Computed values

* HfZr2N4 (I-42d, tetragonal): r²SCAN volume 11.0 Å³ per atom
* In2S (P6_3/mmc, hexagonal): r²SCAN+rVV10 volume 24.7 Å³ per atom
* MnAlSi (I4mm, tetragonal): r²SCAN shear modulus 154 GPa, Young's modulus 363 GPa
* Cs2HgP (R-3m), (10-11) surface: r²SCAN+rVV10 surface energy 0.23 J/m²
* Sc2I2Br (C2/m): r²SCAN+D4 bulk modulus 16 GPa
* ordered FeGa0.5Al0.5 (I4/mmm, tetragonal): r²SCAN largest atomic moment 2.32 μB, magnetisation 0.00 T, size of the spin polarisation at Fermi level 0.00 %, lead of parallel spins over the best other order -10 meV per magnetic atom
* ThCr2Si2-type BaCo2As2: r²SCAN bulk modulus 71 GPa
* orthorhombic LaTiO3 (Pnma): r²SCAN+U shear modulus 66 GPa, Young's modulus 174 GPa
* Al3CrO6 (R-3): HSE06 computed band gap 5.67 eV
* CsCoO2 (I-42d, tetragonal): HSE06 volume 17.8 Å³ per atom
* PbMnGeO4 (Pnma): r²SCAN+U+rVV10 largest atomic moment 4.28 μB, magnetisation 0.00 T, lead of parallel spins over the best other order -1 meV per magnetic atom
* LiLa2V3O6(CO3)2 (P-1, triclinic): r²SCAN volume 11.3 Å³ per atom
* CaFeAl2 (Cmcm, orthorhombic): r²SCAN shear modulus 36 GPa, Young's modulus 89 GPa
* La2V5Sb3 (Amm2, orthorhombic): r²SCAN+rVV10 (remark: the magnetic order is undecided) net magnetic moment 0.05 μB per atom
* HfZr2C (R-3m, rhombohedral): r²SCAN volume 18.6 Å³ per atom
* Ni2TaGa (Fm-3m, cubic): r²SCAN volume 13.0 Å³ per atom [measured: volume = 13.05 Å³/atom (diffraction)]
* ScCr2As2 (I4/mmm, tetragonal): r²SCAN+rVV10 volume 17.0 Å³ per atom
* MnGaSi (Pnma), (001) surface, no spin: r²SCAN surface energy 1.89 J/m²
* Li3Fe(O2)3 (P6_322, hexagonal): HSE06 computed band gap 2.32 eV
* BaNiAlSi2 (P-3m1): r²SCAN net magnetic moment 0.00 μB per atom
* InReS3 (P-1, triclinic): r²SCAN+rVV10 density 6.11 g/cm³, energy above competing phases 20 meV/atom, cohesive energy 4.64 eV/atom
* LaGeP2 (P1, triclinic): r²SCAN+rVV10 computed least direct gap 0.48 eV
* AlSi5B23 (P1, triclinic): derived from diffusion Monte Carlo on cohesion (with LDA's fixed nodes) and from the RPA on formation and cohesion (on r²SCAN's orbitals) shortfall of the RPA's cohesive energy 0.38 eV per atom
* Pb3YbSn2S8 (P1, triclinic): r²SCAN+rVV10 bulk modulus 32 GPa